Simulation summary

When Al2CuNi in Cm is calculated with DFT-PBEsol, the bulk modulus is 148 GPa.
When Ba3SiS5 in I4/mcm is calculated with DFT-PBEsol, the bulk modulus is 45 GPa.
When Zn2CdBe3S6 in P3m1 is calculated with PET-OMat-S (machine-learned potential), the bulk modulus is 72 GPa.
We ran DFT (LDA) on Sc3InO in Pm-3m and found that its bulk modulus is 118 GPa.
When beryllium telluride (BeTe) in Cmc21 is calculated with DFT (r2SCAN), the bulk modulus is 59 GPa. In the lab, BeTe (zinc blende (B3), F-43m) shows a bulk modulus of 66.8 GPa (powder, 300 K).
We ran MACE-MPA-0 (machine-learned potential) on InNa2SbIBr5 in P1 and found that its bulk modulus is 15 GPa.
We ran PET-OMAD-S (machine-learned potential) on TaLuGe4 in Amm2 and found that its bulk modulus is 105 GPa.
When In5Al3Sb8 in R3m is calculated with PET-MAD-S 1.6 (machine-learned potential), the bulk modulus is 46 GPa.
When SrZnSbH in P3m1 is calculated with MACE-MPA-0 (machine-learned potential), the bulk modulus is 45 GPa.
We ran PET-OMAD-S (machine-learned potential) on Ga5RhLa in P4/mmm and found that its bulk modulus is 86 GPa.
We ran DFT (LDA) on AgPN2 in I-42d and found that its bulk modulus is 217 GPa.
When CaAuAl4Ge2 in R-3m is calculated with DFT-PBEsol, the bulk modulus is 73 GPa.
We ran MACE-MPA-0 (machine-learned potential) on Cd2Sr2SiGe in P4mm and found that its bulk modulus is 44 GPa.
When AlGaAu2O4 in Pmma is calculated with DFT-PBEsol, the bulk modulus is 183 GPa.
We ran MACE-MPA-0+D3(BJ) (machine-learned potential) on GaInTe2S in Cm and found that its bulk modulus is 28 GPa.
When GeSn2SiO8 in Cmm2 is calculated with DFT (r2SCAN), the bulk modulus is 236 GPa.
We ran PET-OMat-S (machine-learned potential) on MoTi5N6 in P-62m and found that its bulk modulus is 279 GPa.
When YPt5Al2 in I4/mmm is calculated with DFT (r2SCAN), the bulk modulus is 190 GPa.
We ran DFT-PBEsol on AlIrHfCa in F-43m and found that its bulk modulus is 133 GPa.
We ran DFT-PBEsol on Mo3As2P in P-62c and found that its bulk modulus is 213 GPa.
We ran DFT-PBEsol on YSc6N7 in I4/mmm and found that its bulk modulus is 203 GPa.
We ran PET-OMat-S (machine-learned potential) on CrSc2N3 in C2/m and found that its bulk modulus is 200 GPa.
We ran DFT-PBEsol on In3CuNi2 in Cmmm and found that its bulk modulus is 111 GPa.
When Hf2TiRh3 in P4/mmm is calculated with DFT-PBEsol, the bulk modulus is 197 GPa.
When CsMg4Sb3 in P4/mmm is calculated with MACE-MPA-0 (machine-learned potential), the bulk modulus is 25 GPa.
We ran DFT (r2SCAN) on CaSr2S3 in P-3m1 and found that its bulk modulus is 55 GPa.
We ran DFT-PBEsol on Al3CoNb3Si2 in P-62m and found that its bulk modulus is 179 GPa.
When HfZrCrMo3 in R3m is calculated with DFT-PBEsol, the bulk modulus is 204 GPa.
When Ge7C in Pmm2 is calculated with DFT-PBEsol, the bulk modulus is 81 GPa.
We ran PET-OMAD-S (machine-learned potential) on AuAgBaS2 in Cmme and found that its bulk modulus is 58 GPa.
When Cd4STe3 in C2/m is calculated with PET-OMat-S (machine-learned potential), the bulk modulus is 45 GPa.
When Ag4Zn2Si2Se3S5 in P1 is calculated with PET-OMat-S+D3(BJ) (machine-learned potential), the bulk modulus is 63 GPa.